Relaxed structures from a DFT study of interstitial P in CdTe (F-43m)

They can include metastable forms and reference structures, such as a clean host or a free molecule. Learned potentials proposed many of the starting structures, and made any amorphous part.

A periodic cell (Cd27PTe27, charge +2, atomic moments summing to 0.5 μB), relaxed in r2SCAN+rVV10 with forces of up to 0.13 eV/Å left:
55
Lattice="9.7754 0 -9.7754 0 9.7754 -9.7754 9.7754 9.7754 0" pbc="T T T"
Te 11.456 11.384 -17.9
Te 14.675 14.633 -17.925
Te 17.919 17.826 -17.919
Cd 9.754 12.983 -16.306
Te 11.418 8.12 -14.651
Te 14.671 11.385 -14.679
Te 17.92 14.636 -14.684
Te 8.17 11.383 -14.599
Te 11.41 14.633 -14.648
Te 14.649 17.923 -14.642
Cd 9.784 3.281 -13.034
Cd 6.649 6.483 -12.982
Cd 9.816 9.736 -13.009
Cd 13.042 12.939 -13.026
P 13.023 16.689 -13.041
Te 17.9 11.378 -11.467
Te 11.398 4.869 -11.41
Te 8.17 8.144 -11.368
Te 14.651 8.116 -11.426
Te 11.4 11.381 -11.389
Te 8.143 14.633 -11.385
Te 14.665 14.627 -11.407
Te 11.418 17.924 -11.425
Te 4.943 11.424 -11.34
Cd 13.019 3.285 -9.784
Cd 9.777 6.48 -9.769
Cd 13.027 9.735 -9.808
Cd 9.782 13.02 -9.774
Cd 16.323 12.98 -9.756
Cd 3.308 6.484 -9.654
Cd 6.552 9.763 -9.74
Cd 9.576 0.196 -9.58
Te 11.38 8.14 -8.169
Te 14.619 11.379 -8.168
Te 8.149 4.849 -8.146
Te 4.915 8.145 -8.127
Te 8.147 11.41 -8.145
Te 11.393 14.635 -8.146
Cd 6.714 0.191 -6.698
Cd 12.994 6.484 -6.638
Cd 9.748 9.758 -6.553
Cd 3.274 3.281 -6.512
Cd 0.049 6.491 -6.473
Cd 6.518 6.481 -6.527
Cd 3.274 9.737 -6.483
Cd 6.514 13.021 -6.516
Te 11.347 11.422 -4.952
Te 4.889 4.874 -4.89
Te 8.121 8.143 -4.927
Cd 3.261 0.294 -3.259
Cd 6.505 3.284 -3.261
Cd 3.256 6.49 -3.26
Cd 9.639 6.488 -3.301
Cd 6.48 9.735 -3.284
Cd 6.471 6.494 -0.042

A periodic cell (Cd27PTe27, charge +2, atomic moments summing to 0.6 μB), relaxed in r2SCAN+rVV10 with forces of up to 0.13 eV/Å left:
55
Lattice="9.7754 0 -9.7754 0 9.7754 -9.7754 9.7754 9.7754 0" pbc="T T T"
Cd 13.014 13.057 -19.473
Te 14.942 14.736 -17.933
Te 18.12 17.921 -17.914
Te 11.441 11.431 -17.845
P 14.502 15.275 -15.523
Te 14.701 17.72 -14.856
Te 14.706 11.458 -14.717
Te 11.484 8.157 -14.646
Te 8.056 11.292 -14.627
Te 18.075 14.648 -14.647
Te 11.086 14.503 -14.474
Cd 9.849 9.797 -13.061
Cd 16.318 9.863 -13.054
Cd 13.095 13.066 -13.059
Cd 6.683 6.472 -12.964
Te 11.481 4.911 -11.373
Te 8.193 8.198 -11.421
Te 14.701 8.189 -11.447
Te 11.454 11.417 -11.443
Te 18.001 11.398 -11.416
Te 14.708 14.67 -11.435
Te 11.409 17.827 -11.38
Te 4.895 11.409 -11.344
Te 8.068 14.6 -11.349
Cd 3.331 6.492 -9.753
Cd 9.72 6.468 -9.821
Cd 6.521 9.737 -9.76
Cd 0.119 9.838 -9.787
Cd 13.126 9.851 -9.837
Cd 16.331 13.017 -9.826
Cd 9.859 13.065 -9.813
Te 11.312 8.252 -8.306
Te 8.123 4.872 -8.162
Te 8.234 11.363 -8.245
Te 14.716 11.397 -8.159
Te 11.476 14.622 -8.158
Te 4.911 8.129 -8.138
Cd 16.384 9.739 -6.669
Cd 9.608 3.155 -6.536
Cd 3.34 3.267 -6.529
Cd 0.162 6.498 -6.496
Cd 6.529 6.512 -6.512
Cd 3.323 9.773 -6.507
Cd 9.754 9.798 -6.499
Cd 6.776 12.924 -6.485
Cd 12.182 6.607 -6.375
Te 4.909 4.883 -4.885
Te 8.12 8.172 -4.902
Te 11.471 11.375 -4.938
Cd 6.483 3.244 -3.275
Cd 3.318 6.528 -3.258
Cd 0.127 3.237 -3.226
Cd 9.579 6.574 -3.151
Cd 3.079 0.126 -3.054
Cd 6.693 6.756 -0.089

A periodic cell (Cd64PTe64, charge +2, atomic moments summing to 0.6 μB), relaxed in r2SCAN+rVV10:
129
Lattice="-13.0339 0 13.0339 0 13.0339 13.0339 -13.0339 13.0339 0" pbc="T T T"
Cd -3.243 3.247 0.024
Cd -0.016 3.248 3.246
Cd -3.287 6.505 3.249
Cd -13.049 9.774 3.306
Cd -6.545 9.77 3.264
Cd -16.259 13.006 3.287
Cd -9.854 13.016 3.271
Te -4.953 4.901 4.862
Te -8.185 8.146 4.884
Te -14.667 14.683 4.929
Te -11.461 11.436 4.973
Cd -3.388 3.231 6.463
Cd -6.572 6.513 6.516
Cd -16.298 9.8 6.528
Cd -9.814 9.753 6.521
Cd -3.274 9.782 6.508
Cd -13.158 13.015 6.591
Te -14.801 18.025 8.01
Te -8.182 4.885 8.148
Te -4.934 8.161 8.111
Te -8.076 11.333 8.094
Te -18.001 14.658 8.141
Te -11.424 8.134 8.156
Te -14.702 11.4 8.241
Te -11.219 14.754 8.163
Cd -6.59 3.252 9.79
Cd -16.283 6.518 9.786
Cd -9.796 6.513 9.79
Cd -3.365 6.555 9.765
Cd -13.029 9.744 9.807
Cd -6.499 9.75 9.82
Cd -16.523 12.916 9.762
Cd -9.565 12.899 9.817
Cd -3.236 12.999 9.787
Cd -13.977 16.339 9.928
P -11.58 15.329 10.566
Te -11.386 17.766 11.24
Te -11.429 4.886 11.41
Te -14.674 8.146 11.432
Te -8.178 8.157 11.413
Te -11.406 11.444 11.369
Te -4.856 11.372 11.424
Te -21.228 14.649 11.421
Te -8.064 14.645 11.446
Te -17.994 17.945 11.396
Te -14.67 21.148 11.355
Te -18.064 11.31 11.457
Te -15.036 14.483 11.624
Cd -9.809 3.269 13.042
Cd -19.536 6.524 13.028
Cd -13.04 6.517 13.046
Cd -16.308 9.777 13.047
Cd -9.792 9.812 13.031
Cd -13.02 13.037 13.03
Cd -0.036 13.03 13.044
Cd -16.266 22.779 13.047
Cd -9.842 22.794 13.038
Cd -6.562 6.548 13.059
Cd -19.655 12.998 13.065
Cd -6.444 12.993 13.088
Cd -9.652 16.261 13.143
Cd -16.553 16.34 13.174
Cd -13.262 19.633 13.196
Te -11.424 8.178 14.65
Te -14.664 11.406 14.649
Te -11.408 14.67 14.646
Te -14.667 4.888 14.68
Te -17.942 8.149 14.675
Te -21.27 11.36 14.702
Te -8.14 11.4 14.666
Te -4.848 14.648 14.704
Te -24.466 14.655 14.665
Te -14.716 17.832 14.699
Te -21.204 17.922 14.668
Te -8.12 17.959 14.707
Te -11.441 21.134 14.678
Te -17.913 21.168 14.665
Te -14.654 24.409 14.681
Te -18.057 14.601 14.751
Cd -9.778 6.57 16.253
Cd -13.064 9.774 16.294
Cd -16.289 13.021 16.285
Cd -9.791 13.014 16.279
Cd -6.534 16.245 16.292
Cd -13.02 16.258 16.328
Cd -16.304 19.549 16.309
Cd -9.812 19.528 16.335
Cd -19.537 22.809 16.287
Cd -19.645 16.294 16.354
Te -14.701 8.14 17.911
Te -17.928 11.391 17.903
Te -11.425 11.396 17.908
Te -14.671 14.637 17.923
Te -8.184 14.649 17.914
Te -17.921 17.897 17.916
Te -11.434 17.909 17.947
Te -24.454 17.954 17.879
Te -21.174 21.184 17.913
Te -14.685 21.178 17.942
Te -17.926 24.441 17.93
Te -21.252 14.621 17.962
Cd -12.984 6.593 19.49
Cd -9.776 9.788 19.516
Cd -19.52 13.044 19.534
Cd -6.57 13.007 19.535
Cd -22.664 16.516 19.453
Cd -19.469 19.62 19.51
Cd -13.043 13.017 19.552
Cd -16.283 16.284 19.551
Cd -9.797 16.274 19.561
Cd -13.068 19.547 19.571
Te -14.666 11.375 21.175
Te -17.888 14.625 21.182
Te -11.428 14.648 21.182
Te -21.028 17.93 21.184
Te -14.675 17.907 21.195
Te -24.438 21.191 21.176
Te -17.909 21.208 21.215
Te -21.212 24.42 21.188
Cd -22.744 19.538 22.656
Cd -13.026 9.793 22.809
Cd -9.806 13.026 22.806
Cd -19.459 16.254 22.842
Cd -13.043 16.28 22.819
Cd -19.666 22.725 22.821
Te -14.676 14.651 24.447
Te -17.897 17.923 24.47
Te -21.282 21.099 24.47
Te -24.467 24.437 24.452

A periodic cell (Cd27PTe27, charge +1), relaxed in r2SCAN+rVV10:
55
Lattice="9.7754 0 -9.7754 0 9.7754 -9.7754 9.7754 9.7754 0" pbc="T T T"
Cd 16.227 16.224 -19.519
Te 11.416 11.329 -17.904
Te 14.586 14.571 -17.913
Te 17.76 17.827 -17.779
Cd 9.966 13.158 -16.304
Cd 13.166 16.38 -16.169
Te 11.45 8.092 -14.662
Te 8.392 11.451 -14.664
Te 17.986 14.583 -14.735
Te 15.095 17.977 -14.651
Te 14.668 11.38 -14.644
Te 11.487 14.759 -14.569
Cd 9.714 3.282 -12.961
Cd 6.782 6.407 -12.975
Cd 9.89 9.738 -12.992
Cd 16.281 9.761 -13.005
Cd 13.082 13.032 -13.007
P 4.428 8.831 -12.359
Te 5.055 11.183 -11.532
Te 11.472 4.81 -11.408
Te 14.668 8.114 -11.374
Te 11.461 11.408 -11.377
Te 17.853 11.422 -11.37
Te 8.011 14.502 -11.354
Te 14.682 14.737 -11.448
Te 8.316 8.087 -11.348
Te 10.846 17.743 -11.099
Cd 3.277 6.676 -9.903
Cd 6.496 3.366 -9.778
Cd 13.063 9.768 -9.754
Cd 3.25 12.872 -9.83
Cd 9.838 13.057 -9.764
Cd 9.934 6.468 -9.703
Cd 6.694 9.713 -9.711
Cd 9.481 0.08 -9.529
Te 4.911 8.156 -8.177
Te 14.668 11.455 -8.171
Te 11.467 14.715 -8.207
Te 8.205 4.879 -8.133
Te 11.493 8.141 -8.061
Te 8.187 11.435 -8.14
Cd 6.675 0.297 -6.565
Cd 3.277 3.323 -6.565
Cd 6.508 6.497 -6.563
Cd 0.059 6.505 -6.534
Cd 3.3 9.742 -6.488
Cd 9.704 9.714 -6.546
Cd 6.492 13.003 -6.518
Te 11.238 11.524 -5.01
Te 4.901 4.866 -4.902
Te 8.093 8.107 -4.887
Cd 6.573 3.198 -3.423
Cd 9.561 6.366 -3.251
Cd 3.297 6.499 -3.241
Cd 11.959 9.657 -3.223

A periodic cell (Cd27PTe27, charge +3), relaxed in HSE06:
55
Lattice="9.7754 0 -9.7754 0 9.7754 -9.7754 9.7754 9.7754 0" pbc="T T T"
Te 11.453 11.387 -17.925
Te 14.684 14.627 -17.945
Te 17.919 17.886 -17.926
Cd 13.016 9.726 -16.253
Te 11.406 8.107 -14.655
Te 14.697 11.356 -14.71
Te 17.946 14.626 -14.7
Te 8.157 11.391 -14.6
Te 14.65 17.889 -14.639
Te 11.598 14.825 -14.461
Cd 6.748 6.566 -13.08
Cd 9.825 9.73 -13.034
Cd 16.248 9.732 -13.028
Cd 13.049 12.744 -13.02
P 13.055 16.331 -13.014
Te 14.516 14.782 -11.562
Te 17.91 11.393 -11.463
Te 11.409 4.869 -11.419
Te 14.655 8.109 -11.414
Te 8.173 8.177 -11.368
Te 4.913 11.419 -11.377
Te 11.37 11.358 -11.358
Te 8.121 14.625 -11.371
Te 11.423 17.889 -11.427
Cd 9.84 6.528 -9.833
Cd 16.268 6.516 -9.792
Cd 13.054 9.732 -9.811
Cd 6.531 9.808 -9.76
Cd 9.766 13.034 -9.759
Cd 9.667 0.097 -9.684
Cd 6.72 3.071 -9.578
Cd 3.211 6.565 -9.56
Te 8.145 4.977 -8.15
Te 11.373 8.179 -8.171
Te 14.622 11.388 -8.15
Te 4.917 8.177 -8.126
Te 8.142 11.415 -8.147
Te 11.378 14.625 -8.123
Cd 9.539 3.034 -6.753
Cd 13.094 6.588 -6.735
Cd 6.628 0.097 -6.609
Cd 3.257 3.284 -6.492
Cd 0.02 6.52 -6.504
Cd 6.455 6.528 -6.461
Cd 9.759 9.808 -6.533
Cd 6.525 13.037 -6.529
Te 4.876 4.869 -4.88
Te 8.119 8.177 -4.926
Te 11.377 11.417 -4.92
Cd 3.257 0.185 -3.26
Cd 0.028 3.286 -3.272
Cd 3.258 6.499 -3.259
Cd 6.487 3.291 -3.248
Cd 9.543 6.582 -3.197
Cd 3.262 3.29 -0.032

A periodic cell (Cd27PTe27, charge +2, net moment 1 μB), relaxed in HSE06:
55
Lattice="9.7754 0 -9.7754 0 9.7754 -9.7754 9.7754 9.7754 0" pbc="T T T"
Te 17.887 17.874 -17.954
Te 11.418 11.381 -17.929
Te 14.648 14.655 -17.936
Cd 9.774 6.534 -16.294
Cd 13.014 9.761 -16.275
Te 17.949 14.541 -14.783
Te 11.392 8.115 -14.675
Te 14.646 11.383 -14.672
Te 11.359 14.633 -14.707
Te 8.141 11.384 -14.642
Te 14.633 17.854 -14.61
Cd 6.84 6.465 -13.123
Cd 12.951 12.989 -13.121
Cd 9.774 3.267 -13.021
Cd 9.8 9.764 -13.048
P 13.949 17.188 -12.128
Te 17.877 11.388 -11.452
Te 14.582 14.717 -11.493
Te 11.399 4.858 -11.421
Te 8.194 8.126 -11.389
Te 14.632 8.112 -11.435
Te 4.892 11.413 -11.403
Te 11.402 11.389 -11.418
Te 8.135 14.659 -11.419
Te 11.456 17.861 -11.436
Cd 13.02 3.271 -9.779
Cd 9.823 6.49 -9.764
Cd 6.463 9.702 -9.828
Cd 13.014 9.738 -9.823
Cd 9.701 12.968 -9.837
Cd 9.67 0.1 -9.691
Cd 6.594 3.217 -9.7
Cd 3.166 6.465 -9.464
Te 8.08 11.341 -8.215
Te 14.618 11.391 -8.186
Te 8.147 4.898 -8.143
Te 4.898 8.121 -8.102
Te 11.411 8.139 -8.149
Te 11.288 14.544 -8.118
Cd 6.611 0.109 -6.622
Cd 12.984 6.464 -6.551
Cd 9.696 9.73 -6.595
Cd 6.453 12.964 -6.593
Cd 9.743 3.215 -6.548
Cd 3.274 3.271 -6.516
Cd 6.525 6.491 -6.471
Te 11.288 11.433 -5.007
Te 4.874 4.861 -4.891
Te 8.142 8.137 -4.882
Cd 3.178 0.309 -3.334
Cd 6.514 3.275 -3.27
Cd 3.237 6.494 -3.278
Cd 9.744 6.469 -3.308
Cd 6.467 9.736 -3.282
Cd 6.468 6.495 -0.049

A periodic cell (Cd27PTe27, charge +1), relaxed in HSE06:
55
Lattice="9.7754 0 -9.7754 0 9.7754 -9.7754 9.7754 9.7754 0" pbc="T T T"
Te 17.509 17.969 -17.953
Te 14.603 14.587 -17.856
Te 11.581 11.522 -17.798
Cd 19.43 16.371 -16.408
Te 14.816 17.833 -14.801
Te 11.313 8.145 -14.748
Te 14.624 11.432 -14.671
Te 17.991 14.574 -14.674
Te 8.139 11.457 -14.648
Te 11.351 14.713 -14.608
Cd 12.879 6.471 -13.105
Cd 16.111 9.707 -13.1
Cd 9.745 9.771 -13.053
Cd 16.359 16.227 -13.062
Cd 12.976 13.053 -13.043
Te 11.936 17.742 -11.693
Te 14.491 8.09 -11.459
Te 14.79 14.51 -11.457
Te 11.337 4.81 -11.404
Te 8.143 8.114 -11.433
Te 4.956 11.423 -11.443
Te 11.346 11.408 -11.432
Te 8.124 14.739 -11.364
Te 17.734 11.175 -11.279
Cd 3.472 6.368 -9.78
Cd 16.03 6.41 -9.837
Cd 9.738 6.495 -9.787
Cd 1.073 9.669 -9.806
Cd 12.923 9.742 -9.812
Cd 6.532 9.761 -9.802
Cd 9.728 13.035 -9.801
Cd 6.457 3.202 -9.614
Te 11.359 8.095 -8.151
Te 8.142 11.381 -8.167
Te 11.326 14.753 -8.237
Te 8.129 4.863 -8.131
Te 4.938 8.111 -8.149
Te 14.43 11.449 -8.143
Cd 6.368 0.282 -6.476
Cd 9.763 3.321 -6.47
Cd 6.525 6.499 -6.471
Cd 12.98 6.506 -6.503
Cd 3.332 9.713 -6.483
Cd 9.736 9.741 -6.543
Cd 6.542 13.001 -6.516
Cd 12.853 13.152 -6.505
Te 4.826 4.882 -4.902
Te 8.12 8.156 -4.858
Te 11.393 11.333 -4.906
Cd 3.54 0.072 -3.489
Cd 6.539 3.366 -3.257
Cd 9.783 12.874 -3.206
Cd 9.756 6.667 -3.136
P 8.607 8.849 -0.675
Cd 3.323 3.281 -0.071

A periodic cell (Cd27PTe27, net moment 1 μB), relaxed in HSE06 with forces of up to 0.18 eV/Å left:
55
Lattice="9.7754 0 -9.7754 0 9.7754 -9.7754 9.7754 9.7754 0" pbc="T T T"
Te 14.766 14.648 -17.971
Te 11.494 11.489 -17.872
Te 17.824 17.96 -17.819
Cd 13.116 16.249 -16.343
Cd 16.179 19.496 -16.164
Te 14.738 11.291 -14.753
Te 11.517 14.522 -14.768
Te 17.976 14.651 -14.782
Te 11.429 8.112 -14.713
Te 8.137 11.361 -14.667
Te 14.617 17.842 -14.598
Cd 9.981 16.215 -13.166
Cd 9.808 9.752 -13.069
Cd 13.11 12.915 -13.103
Cd 16.365 16.237 -13.104
Cd 6.535 13.031 -13.047
P 12.138 17.413 -12.105
Te 8.172 8.107 -11.454
Te 17.854 11.511 -11.521
Te 14.797 14.498 -11.52
Te 8.22 14.651 -11.5
Te 11.446 4.907 -11.441
Te 14.716 8.113 -11.425
Te 4.903 11.403 -11.413
Te 11.449 11.354 -11.445
Te 10.369 17.563 -10.41
Cd 13.197 16.197 -9.999
Cd 9.813 6.532 -9.803
Cd 6.558 9.763 -9.819
Cd 13.075 9.751 -9.802
Cd 9.84 13.058 -9.838
Cd 6.631 16.291 -9.824
Cd 6.516 3.231 -9.714
Cd 9.499 0.485 -9.538
Te 4.909 8.079 -8.253
Te 8.183 4.873 -8.176
Te 11.46 8.106 -8.164
Te 8.217 11.374 -8.22
Te 11.508 14.662 -8.241
Te 14.674 11.352 -8.129
Cd 6.556 6.526 -6.553
Cd 3.294 9.69 -6.589
Cd 9.823 9.766 -6.557
Cd 6.572 12.973 -6.573
Cd 13.049 13.039 -6.55
Cd 9.842 16.293 -6.636
Cd 9.731 3.241 -6.504
Te 4.928 4.874 -4.931
Te 8.249 8.086 -4.91
Te 11.41 11.415 -4.912
Cd 0.039 3.336 -3.315
Cd 3.315 6.526 -3.309
Cd 6.579 9.695 -3.299
Cd 3.182 0.071 -3.198
Cd 3.311 3.321 -0.032

A periodic cell (Cd27PTe27, charge -1), relaxed in HSE06:
55
Lattice="9.7754 0 -9.7754 0 9.7754 -9.7754 9.7754 9.7754 0" pbc="T T T"
Te 14.791 14.68 -17.971
Te 11.51 11.513 -17.893
Te 17.769 17.97 -17.768
Cd 13.098 16.203 -16.307
Cd 16.099 19.421 -16.096
Te 14.743 11.286 -14.755
Te 11.482 14.475 -14.775
Te 17.986 14.678 -14.804
Te 11.428 8.102 -14.738
Te 8.113 11.324 -14.685
Te 14.524 17.818 -14.516
Cd 10.064 16.344 -13.175
Cd 9.803 9.739 -13.084
Cd 13.11 12.916 -13.11
Cd 16.33 16.203 -13.105
Cd 6.566 13.02 -13.039
P 12.107 17.444 -12.109
Te 8.254 14.649 -11.555
Te 8.155 8.095 -11.462
Te 11.449 11.331 -11.45
Te 17.878 11.511 -11.521
Te 14.794 14.467 -11.497
Te 11.447 4.915 -11.449
Te 14.729 8.1 -11.429
Te 4.915 11.426 -11.395
Te 10.31 17.551 -10.297
Cd 13.208 16.343 -10.093
Cd 9.857 13.086 -9.853
Cd 6.713 16.296 -9.853
Cd 13.109 3.358 -9.794
Cd 9.806 6.536 -9.802
Cd 13.08 9.737 -9.799
Cd 6.568 9.771 -9.809
Cd 6.521 3.2 -9.716
Cd 9.551 0.458 -9.567
Te 11.57 14.654 -8.272
Te 8.178 4.86 -8.179
Te 4.931 8.085 -8.241
Te 8.234 11.394 -8.224
Te 11.461 8.094 -8.148
Te 14.685 11.32 -8.114
Cd 9.87 16.294 -6.727
Cd 3.285 9.703 -6.611
Cd 9.822 9.772 -6.552
Cd 6.571 12.98 -6.568
Cd 13.038 13.018 -6.571
Cd 9.721 3.203 -6.517
Cd 6.547 6.502 -6.545
Te 4.926 4.842 -4.931
Te 8.235 8.088 -4.93
Te 11.408 11.424 -4.905
Cd 0.022 3.354 -3.334
Cd 3.325 6.528 -3.328
Cd 6.595 9.7 -3.291
Cd 3.096 0.116 -3.076

A periodic cell (Cd27PTe27, charge -3), relaxed in HSE06:
55
Lattice="9.7754 0 -9.7754 0 9.7754 -9.7754 9.7754 9.7754 0" pbc="T T T"
Te 14.718 14.681 -18.22
Te 11.413 11.419 -17.913
Te 17.939 17.94 -17.934
Cd 16.127 13.174 -16.129
Cd 13.242 16.083 -16.088
P 14.648 14.566 -14.674
Te 18.209 14.67 -14.71
Te 14.66 18.199 -14.672
Te 11.384 8.16 -14.638
Te 14.669 11.062 -14.649
Te 8.162 11.393 -14.644
Te 11.106 14.684 -14.613
Cd 16.066 16.072 -13.255
Cd 13.191 13.18 -13.192
Cd 13.024 6.539 -13.018
Cd 6.522 13.036 -13.03
Cd 9.745 9.761 -12.94
Te 8.038 8.025 -11.516
Te 11.451 11.435 -11.459
Te 11.39 4.907 -11.386
Te 14.636 8.162 -11.38
Te 4.91 11.391 -11.388
Te 17.925 11.415 -11.409
Te 8.165 14.623 -11.386
Te 11.393 17.94 -11.394
Te 14.614 14.672 -11.111
Cd 9.784 0.042 -9.771
Cd 9.771 6.636 -9.782
Cd 6.617 9.761 -9.806
Cd 9.776 12.944 -9.77
Cd 6.523 3.264 -9.728
Cd 3.218 6.556 -9.691
Cd 12.939 9.769 -9.748
Te 8.164 4.906 -8.167
Te 4.913 8.164 -8.168
Te 14.642 11.394 -8.166
Te 11.387 14.626 -8.162
Te 11.497 8.038 -8.054
Te 8.092 11.434 -8.093
Cd 0.082 6.552 -6.553
Cd 9.806 9.769 -6.608
Cd 6.538 0.078 -6.539
Cd 3.261 3.264 -6.519
Cd 9.728 3.27 -6.517
Cd 6.532 6.537 -6.534
Cd 3.235 9.712 -6.539
Te 4.89 4.896 -4.888
Te 8.167 8.162 -4.918
Te 11.392 11.394 -4.91
Cd 0.056 3.268 -3.257
Cd 3.243 0.075 -3.24
Cd 9.688 6.56 -3.215
Cd 6.555 9.702 -3.222
Cd 6.565 6.56 -0.085
Cd 3.261 3.268 -0.046

A periodic cell (Cd27PTe27, charge -2, net moment 1 μB), relaxed in HSE06:
55
Lattice="9.7754 0 -9.7754 0 9.7754 -9.7754 9.7754 9.7754 0" pbc="T T T"
Te 14.736 14.669 -18.094
Te 11.42 11.414 -17.902
Te 17.941 17.953 -17.928
Cd 16.142 13.08 -16.13
Cd 13.222 16.236 -16.086
Te 14.669 11.081 -14.656
P 14.644 14.682 -14.682
Te 18.112 14.652 -14.732
Te 14.66 18.3 -14.668
Te 11.378 8.123 -14.645
Te 8.183 11.414 -14.638
Te 11.207 14.666 -14.588
Cd 16.083 16.213 -13.261
Cd 13.181 13.081 -13.197
Cd 13.029 6.519 -13.021
Cd 9.748 9.749 -12.962
Cd 6.519 13.034 -13.031
Te 8.053 8.032 -11.5
Te 11.443 11.406 -11.452
Te 11.398 4.883 -11.386
Te 14.649 8.121 -11.369
Te 4.913 11.417 -11.362
Te 17.915 11.408 -11.419
Te 8.158 14.623 -11.383
Te 11.393 17.953 -11.394
Te 14.597 14.655 -11.238
Cd 9.783 0.052 -9.77
Cd 6.512 3.277 -9.772
Cd 13.05 3.282 -9.772
Cd 9.77 6.595 -9.782
Cd 6.593 9.749 -9.803
Cd 12.963 9.757 -9.753
Cd 9.776 12.949 -9.773
Cd 6.58 16.311 -9.811
Cd 12.983 16.302 -9.74
Te 8.157 4.883 -8.164
Te 4.902 8.122 -8.181
Te 14.639 11.417 -8.19
Te 11.392 14.624 -8.168
Te 11.478 8.046 -8.071
Te 8.1 11.406 -8.104
Cd 6.564 0.135 -6.565
Cd 0.052 6.527 -6.569
Cd 3.225 9.677 -6.552
Cd 9.799 9.759 -6.585
Cd 3.262 3.261 -6.519
Cd 9.764 3.282 -6.505
Cd 6.527 6.521 -6.529
Te 4.89 4.884 -4.889
Te 8.176 8.124 -4.907
Te 11.371 11.415 -4.914
Cd 0.021 3.279 -3.264
Cd 3.216 0.135 -3.21
Cd 9.722 6.535 -3.194
Cd 6.56 9.67 -3.214

A periodic cell (Cd27PTe27, charge +3), relaxed in DD-RSH-CAM:
55
Lattice="9.7754 0 -9.7754 0 9.7754 -9.7754 9.7754 9.7754 0" pbc="T T T"
Te 11.453 11.389 -17.923
Te 14.684 14.626 -17.945
Te 17.918 17.887 -17.927
Cd 13.016 9.726 -16.254
Te 11.406 8.108 -14.655
Te 14.698 11.357 -14.712
Te 17.946 14.625 -14.7
Te 8.16 11.393 -14.599
Te 14.645 17.883 -14.633
Te 11.598 14.827 -14.461
Cd 6.75 6.563 -13.077
Cd 9.825 9.729 -13.033
Cd 16.249 9.732 -13.029
Cd 13.048 12.744 -13.02
P 13.055 16.327 -13.015
Te 14.515 14.785 -11.564
Te 17.908 11.395 -11.463
Te 11.409 4.868 -11.419
Te 14.655 8.109 -11.414
Te 8.173 8.179 -11.365
Te 4.915 11.419 -11.376
Te 11.368 11.359 -11.356
Te 8.121 14.623 -11.371
Te 11.429 17.882 -11.432
Cd 9.84 6.527 -9.832
Cd 16.268 6.515 -9.792
Cd 13.054 9.731 -9.81
Cd 6.532 9.808 -9.759
Cd 9.765 13.033 -9.759
Cd 9.674 0.091 -9.691
Cd 6.706 3.086 -9.591
Cd 3.214 6.563 -9.558
Te 11.37 8.18 -8.171
Te 14.623 11.39 -8.152
Te 8.146 4.979 -8.15
Te 4.92 8.178 -8.126
Te 8.142 11.416 -8.147
Te 11.377 14.624 -8.123
Cd 9.555 3.051 -6.738
Cd 13.091 6.585 -6.737
Cd 6.622 0.092 -6.602
Cd 3.257 3.282 -6.493
Cd 0.019 6.52 -6.505
Cd 6.455 6.527 -6.461
Cd 9.758 9.809 -6.534
Cd 6.525 13.036 -6.53
Te 4.877 4.868 -4.88
Te 8.119 8.178 -4.928
Te 11.376 11.417 -4.922
Cd 3.257 0.186 -3.261
Cd 0.027 3.285 -3.272
Cd 3.258 6.497 -3.259
Cd 6.487 3.29 -3.249
Cd 9.541 6.58 -3.2
Cd 3.262 3.289 -0.032

A periodic cell (Cd27PTe27, charge +2, net moment 1 μB), relaxed in DD-RSH-CAM:
55
Lattice="9.7754 0 -9.7754 0 9.7754 -9.7754 9.7754 9.7754 0" pbc="T T T"
Te 17.886 17.874 -17.955
Te 11.418 11.381 -17.931
Te 14.648 14.657 -17.935
Cd 9.773 6.534 -16.295
Cd 13.015 9.761 -16.274
Te 17.951 14.536 -14.789
Te 11.392 8.116 -14.675
Te 14.647 11.385 -14.669
Te 11.359 14.635 -14.707
Te 8.14 11.383 -14.641
Te 14.634 17.857 -14.603
Cd 6.845 6.461 -13.125
Cd 12.953 12.991 -13.12
Cd 9.773 3.265 -13.021
Cd 9.801 9.765 -13.047
P 13.945 17.185 -12.132
Te 17.875 11.388 -11.452
Te 14.583 14.725 -11.492
Te 11.4 4.859 -11.42
Te 8.195 8.126 -11.389
Te 14.632 8.112 -11.435
Te 4.891 11.412 -11.403
Te 11.404 11.391 -11.417
Te 8.136 14.661 -11.419
Te 11.462 17.863 -11.435
Cd 13.021 3.271 -9.779
Cd 9.824 6.49 -9.763
Cd 6.462 9.701 -9.828
Cd 13.015 9.737 -9.823
Cd 9.699 12.965 -9.838
Cd 9.675 0.095 -9.696
Cd 6.589 3.223 -9.705
Cd 3.165 6.46 -9.46
Te 8.079 11.34 -8.216
Te 14.619 11.391 -8.188
Te 8.145 4.899 -8.145
Te 4.899 8.121 -8.101
Te 11.414 8.14 -8.147
Te 11.283 14.539 -8.116
Cd 6.606 0.103 -6.617
Cd 9.694 9.729 -6.597
Cd 6.452 12.961 -6.595
Cd 9.742 3.214 -6.548
Cd 3.275 3.27 -6.517
Cd 6.527 6.491 -6.47
Cd 12.986 6.465 -6.549
Te 11.283 11.435 -5.013
Te 4.874 4.861 -4.89
Te 8.144 8.138 -4.88
Cd 3.175 0.313 -3.337
Cd 6.515 3.276 -3.269
Cd 3.237 6.493 -3.278
Cd 9.745 6.47 -3.307
Cd 6.467 9.735 -3.281
Cd 6.468 6.495 -0.049
